At the DFT (PBE) level, ordered Hf0.25Zr0.25Ti0.5O2 (space group No. 21) (biaxially strained by -1% in the (100) plane) shows an average volume per atom of 12.9 Å³ per atom.
According to DFT (PBE), YNi2B2C (space group I4/mmm) (at 3 GPa) has an average volume per atom of 10.7 Å³ per atom.
At the PET-OMAD-S (machine-learned potential) level, TaInSe2 (space group P-6m2) shows an average volume per atom of 22.9 Å³ per atom.
At the PET-OMat-S (machine-learned potential) level, GeP2Te4 (space group No. 119) shows an average volume per atom of 26.6 Å³ per atom.
According to PET-OMat-S (machine-learned potential), Sn (space group Ia-3) has an average volume per atom of 32.9 Å³ per atom. As measured, Sn (I41/amd) has a volume of 27.05 Å³/atom (diffraction).
At the PET-OMAD-S (machine-learned potential) level, Cu2ZrN2 (space group No. 164) shows an average volume per atom of 10.8 Å³ per atom.
At the PBE+U level, LiFeF3 (space group Cmc21) shows an average volume per atom of 11.6 Å³ per atom.
According to DFT (PBEsol), Co3Cu (space group P-6m2) has an average volume per atom of 10.7 Å³ per atom.